When FeGe(OH)6 (P1) is calculated with DFT-LDA, the G_iso is 63.4 GPa, the isotropic Young's modulus is 160 GPa and the orientation-averaged Poisson's ratio is 0.265.
In experiments on VOCl (Pmmn), the volume is 16.44 Å³/atom (diffraction). We ran LAK on vanadium(III) oxide chloride (Pmmn) and found that its atomic volume is 17 Å³/atom.
When disodium trititanate (P2_1/m) is calculated with DFT (r2SCAN), the atomisation energy per atom is 6.03 eV per atom.
As measured, NiWO4 (P2/c) has an ordered moment of 2.25 μB (for Ni, by neutron diffraction, on a single crystal). We ran LAK on wolframite-type nickel(II) tungstate and found that its μ_spin(Ni) is 1.69 Bohr magnetons.
When K2Hg3Sn2S8 (Aea2) is measured, a = 19.563, b = 9.853, c = 8.467 Å (293 K, diffraction, on the paper's own axes). When α-K2Hg3Sn2S8 is calculated with hybrid DFT (HSE06), the lattice constant a is 19.895 Å, the lattice constant b is 9.970 Å and the unit-cell edge length c is 8.823 Å.
As measured, Tl2BiP2S7 (C2/c) has a volume of 25.30 Å³/atom (175 K, diffraction). When Tl2BiP2S7 (C2/c) is calculated with r2SCAN+D3 (remark: D3 may have made this false), the atomic volume is 26 Å³/atom.
When Pb7Bi4Se13 (C2/m) is measured, a = 13.991, b = 4.262, c = 23.432 Å (300 K, on the paper's own axes). When Pb7Bi4Se13 (C2/m) is calculated with RPBE (remark: it relaxed far from the starting structure), the lattice constant a is 14.601 Å, the lattice constant b is 4.340 Å, the unit-cell edge length c is 24.904 Å and the lattice angle β is 97.07 °.
As measured, Tl2SnS3 (C2/m) has a band gap of 1.44 eV (monoclinic). When Tl2SnS3 (C2/m) is calculated with revPBE, the computed lowest direct bandgap is 1.43 eV.
Measurements on Ba3Tb2P4S16 (Pbcn) find a volume of 24.74 Å³/atom (293 K, diffraction). We ran PBE+D3 on Ba3Tb2P4S16 (Pbcn) and found that its atomic volume is 24 Å³/atom.
Experimentally, SnGeS3 (P21/c) has a volume of 24.47 Å³/atom (diffraction). When SnGeS3 (P21/c) is calculated with DFT (r2SCAN), the atomic volume is 27 Å³/atom.
We ran MS2 on TlInP2Se6 (P-1) and found that its E_form is -0.3 eV per atom.
Experimentally, Sr2CaWO6 (P21/c) has a = 5.77, b = 5.854 Å (powder X-ray diffraction, on the paper's own axes). We ran HSE06+D3 on Sr2CaWO6 (P21/c) and found that its lattice constant a is 5.699 Å, its lattice constant b is 5.819 Å, its unit-cell edge length c is 9.921 Å and its lattice angle β is 125.19 °.